First-principles data

When orthorhombic Y$_{2}$InSi (Amm2) is calculated with PBEsol, the resistivity at 300 K is 35.1 μΩ cm.
We ran v2-sregTM on tetragonal MoPt (P4/mmm) and found that its density of states within about 0.2 eV of the Fermi level is 0.883 states/eV per atom and its mean Fermi velocity is 4.473 10⁵ m/s.
When trigonal Sc$_{2}$GaAl$_{3}$P$_{6}$ (P31m) is calculated with r²SCANh, the calculated band gap is 2.58 eV.
When Te (R-3) (at 1 GPa) is calculated with r2SCAN (remark: without LO-TO splitting), the highest zone-center phonon frequency is 133 cm⁻¹. In the lab, Te (P3221) at ambient pressure shows a highest zone-centre phonon of 142 cm⁻¹ (Raman).
When tetragonal LiRu$_{2}$B$_{2}$ (P4/mbm) is calculated with PBEsol, the calculated band gap is 0.00 eV.
We ran PBEsol on tetragonal V$_{3}$Pd$_{2}$ (I4/mmm) and found that its lowest optical phonon at the zone centre (negative if imaginary) is 102.6 cm⁻¹, its resistivity from phonons at 300 K (in the basal plane) is 17.92 μΩ cm, its resistivity from phonons at 300 K (along c) is 35.88 μΩ cm, its electron-phonon coupling constant λ is 0.399 and its electrons' mean free path at 300 K is 5.255 nm.
When trigonal Cd$_{3}$Mg$_{3}$Se$_{5}$Te (P3m1) is calculated with MACE-MPA-0 (machine-learned potential) (remark: without LO-TO splitting), the highest zone-center phonon frequency is 292 cm⁻¹.
We ran DD-RSH-CAM on rhombohedral In$_{3}$GaO$_{6}$ (R3) and found that its calculated band gap is 4.15 eV.